DFT results

Compound	Space group	System	Theory	Remark	Result	measured
Mo1 Pd1 Si3 W1	Amm2	-	MACE-MPA-0 (machine-learned potential)	-	V/N 14.0 A^3/atom	-
Bi1 Pb1 Sb1 Sn1	R3m	-	revPBE	-	density of electronic states g(E) within roughly 0.2 eV on either side of the Fermi level 0.487 states/eV per atom; average Fermi velocity 6.047 10⁵ m/s	-
As2 Ga3 In3 N4	Cm	-	PET-OMat-S (machine-learned potential)	-	frequency of the lowest Γ-point optical mode (negative values denote imaginary frequencies) 55.09 cm^-1	-
Mo1 O2	-	nanosheet	PBE	-	ionization potential (IP) 6.84 eV	-
Cd1 Se1 Te1 Zn1	Pmm2	+2% biaxial strain in the (001) plane, other dimensions held	HSE06@PBE	-	theoretical band gap 1.43 eV	-
Ga4AsSb3	Amm2	-	PBE	without LO-TO splitting	highest Γ-point phonon frequency 220 cm^-1	-
Al1 Ga2 Sb3	Cm	-	AM05	-	V/N 29.4 A^3/atom	-
Bi1 Cl1 Mn2	P-6m2	-	HSE06	-	max. atomic spin moment ms 4.459 Bohr magnetons	-
F12 Pd1 Pt1 Rb4	R-3m	-2.4% biaxial strain in the (0001) plane, other dimensions held	PBE	-	E_strain 2.887 meV atom⁻¹; mean in-plane normal stress in the tension-positive convention -0.957 GPa	-
Ta3TiSi8	C222	+1.2% uniaxial strain along [010]	r2SCAN	-	density of electronic states g(E) within roughly 0.4 eV on either side of the Fermi level 0.285 states/eV per atom; E_strain 1.834 meV atom⁻¹; uniaxial stress (+ tensile, − compressive) 3.536 GPa	-
Cu1 P2	P21/c	-	r2SCAN	-	theoretical band gap 1.02 eV	band gap 1.55 eV (optical absorption edge at room temperature)
Sn3Pb3Si2	P3m1	+1% uniaxial strain along [1-100]	PW91	doubtful: it includes the strain energy of another functional's geometry	E_strain 0.963 meV atom⁻¹	-
Ge1 O4 Ti1	Cmmm	-	PBE	doubtful	static dielectric constant 149.0	-
Ge1 Hf1 Si1 Ti1	Pm	-2% biaxial strain in the (001) plane	r2SCAN	-	V/N 16.1 A^3/atom	-
Ge1 Mg2 O6 Si1	R3	-	PBEsol	-	CBM effective mass 0.40 mₑ	-
In3Al3PAs5	P3m1	+3% biaxial strain in the (0001) plane, other dimensions held	PET-OMAD-S (machine-learned potential)	-	E_strain 19.45 meV atom⁻¹; mean in-plane normal stress in the tension-positive convention 3.885 GPa	-
C1 N3 Zr4	Pm-3m	+2.4% biaxial strain in the (001) plane	PBE	-	density of electronic states g(E) within roughly 0.2 eV on either side of the Fermi level 0.301 states/eV per atom; E_strain 24.75 meV atom⁻¹; mean in-plane normal stress in the tension-positive convention 12.08 GPa	-
B1 LiCl	-	+2% biaxial strain in the (001) plane	PBEsol	without LO-TO splitting	highest Γ-point phonon frequency 240 cm^-1	LiCl (Fm-3m): highest zone-centre phonon 201 cm⁻¹ (film, far-infrared transmission)
Si8 Ti2 W1 Zr1	Amm2	-	PET-MAD-S 1.6 (machine-learned potential)	-	isotropic shear modulus μ (Hill approximation) 84.88 GPa; Young's modulus (Voigt–Reuss–Hill average) 211.9 GPa; isotropic Poisson ratio (VRH) 0.248; longitudinal wave velocity of the polycrystalline aggregate 6.697 km/s; S-wave velocity of the polycrystalline material 3.877 km/s; elastic-constant Debye temperature TD 524.3 K	-
Au1 Co2 Li3 O6	C2/m	-	SevenNet-0 (machine-learned potential)	doubtful: it relaxed to a cell whose proportions differ from the given one's by over 8%	frequency of the lowest Γ-point optical mode (negative values denote imaginary frequencies) -183.2 cm^-1	-
Au1 Rh1 Sn2 Zr2	R3m	-	PW91	-	theoretical smallest valence-to-conduction band gap at the same k-point 1.149 eV	-
Ag2 S1	Cmcm	started as Cmc21	HSE06	-	theoretical band gap 2.26 eV	Ag2 S1 (α): band gap 0.9 eV (bulk, approximate)
Co1 Fe6 Pt1	P4/mmm	-	PET-OMat-S (machine-learned potential)	-	c44 108.7 GPa; isotropic Poisson ratio (VRH) 0.310; longitudinal wave velocity of the polycrystalline aggregate 5.133 km/s; S-wave velocity of the polycrystalline material 2.692 km/s; elastic-constant Debye temperature TD 388.0 K	-
AlGaAsP	Pmm2	+2.4% biaxial strain in the (010) plane	PBE+D3(BJ)	-	harmonic average of the effective mass of holes over crystal directions 0.211 mₑ	-
Al1 Bi2 O6 Sc1	P-6m2	-	r2SCAN	doubtful: it includes the strain energy of another functional's geometry	formation energy -2.29 eV atom⁻¹	-
Ca1 Cd1 O2	P4/mmm	-	LDA	without LO-TO splitting	highest Γ-point phonon frequency 416 cm^-1	-
O6 Pb2 Ti1 Zr1	Amm2	+1% uniaxial strain along [100]	SevenNet-l3i5 (machine-learned potential)	-	V/N 14.4 A^3/atom	-
Co4HfZrSi4	Cmmm	+3% uniaxial strain along [010]	AM05	-	density of electronic states g(E) within roughly 0.2 eV on either side of the Fermi level 0.501 states/eV per atom	-
BaPbAl4Te8	P422	+3% biaxial strain in the (001) plane	SevenNet-l3i5 (machine-learned potential)	-	V/N 36.4 A^3/atom	-
BiAsSe2Te	-	sheet, +2% biaxial strain in its plane	PW91	doubtful	harmonic average of the effective mass of holes over crystal directions 0.713 mₑ	-
Ni1 P1 S3	C2/m	-	rev-vdW-DF2	-	V/N 18.1 A^3/atom	-
baddeleyite-type NbNO	P21/c	+1.5% biaxial strain in the (001) plane	PBEsol	-	V/N 10.7 A^3/atom	unstrained NbNO (P21/c): volume 10.65 Å³/atom (diffraction)